According to DFT (r2SCAN), the (3 3 1) surface of L21 Co2TiSi has a surface energy of 2.66 J m⁻². According to DFT (r2SCAN), hexagonal LaRh6Ge4 (#187) has a shear modulus of 82 GPa and a Young's modulus of elasticity of 216 GPa. According to r²SCAN+rVV10, the (1 1 0) surface of orthorhombic CuInTeS (#24) has a semilocal IP of 4.99 eV and an electron affinity (semilocal DFT) of 4.58 eV. At the G₀W₀@r²SCAN, before the exciton level, monoclinic In2Ti2O7 (#12) shows a calculated fundamental gap from G0W0 without electron–hole interaction of 5.22 eV. At the DFT (r2SCAN) level, the (1 1 1) surface of monoclinic Zn2Si2Sb3P (#5) shows a surface energy of 0.72 J m⁻². According to r²SCAN0, monoclinic PbBi11F36 (#5) has a calculated bandgap energy of 2.42 eV. At the DFT (PBEsol) level, the (102) surface of Sr5Tl3 (I4/mcm) shows a work function φ of 2.92 eV. At the DFT (r2SCAN) level, LaPdSb2 (P4/nmm) shows a formation energy of -0.98 eV/atom. According to DFT (PBEsol), the (1 3 0) surface of orthorhombic Nb4GaC2 (#63) has a surface energy of 2.26 J m⁻². At the r²SCAN+DMFT at 600 K, paramagnetic level, orthorhombic CaMoO3 (#62) (double counting: following, kelvin: 600) shows a charge gap of the paramagnetic DMFT solution of 0.0 eV. At the DFT (r2SCAN) level, the (2 0 1) surface of tetragonal YNi4Ge2 (#136) (non-spin-polarized) shows a surface energy of 1.64 J m⁻². According to r²SCAN+rVV10, cubic ZrBi (#225) has a V/N of 26.5 Å^3/atom. In experiments on ZrBi (Cmcm), the volume is 24.80 Å³/atom (293 K, diffraction). According to RPBE, the (0 0 1) surface of orthorhombic Cd2SiAs4 (#62) has a *CO adsorption energy ΔE from RPBE of -0.04 eV. At the DFT (r2SCAN) level, monoclinic Cd2Mn3O8 (#12) shows an E_f(V_O) at the surface of 2.55 eV. At the RPBE level, the (0 0 1) surface of tetragonal MnGaSn (#139) shows an adsorption energy of atomic hydrogen at the GGA-RPBE level of 0.21 eV. At the r²SCAN, for its lowest face level, monoclinic Sc5S2 (#15) shows a surface energy of 1.11 J m⁻² and a WF of 3.52 eV. According to r²SCAN+rVV10, monoclinic SmMoO4Cl (#12) has a V/N of 17.9 Å^3/atom. According to DFT (r2SCAN), orthorhombic In3AsO7 (#20) has a formation energy of -1.69 eV/atom. At the the study of a defect (r²SCAN, against HSE06's band edges) level, an iron-for-aluminum substitution in orthorhombic Al2SnO5 (#63) shows an energy of formation of the defect with the Fermi energy at the gap centre, in the growth limit that favours it of 0.31 eV. At the a hydrogen-like model (on r²SCAN's band mass) level, a native zinc interstitial in inverse spinel Zn2SnO4 (#74) (remark: a hydrogen-like estimate) shows a donor transition level below the conduction band minimum of 0.03 eV and an ionization energy of the deepest defect level, measured from the nearer band edge of 0.11 eV. At the r²SCAN+rVV10 level, the (041) surface of Y3PtO (Cmcm) shows a work function φ of 3.27 eV. At the DFT (PBEsol) level, triclinic Ti7Nb8C16Bi (#2) shows a V/N of 10.9 Å^3/atom. According to r²SCAN+rVV10, monoclinic HfSnO4 (#13) has a shear modulus of 87 GPa and a Young's modulus of elasticity of 228 GPa. At the HSE06+D3 level, orthorhombic Cd5OS4 (#36) shows a V/N of 22.4 Å^3/atom.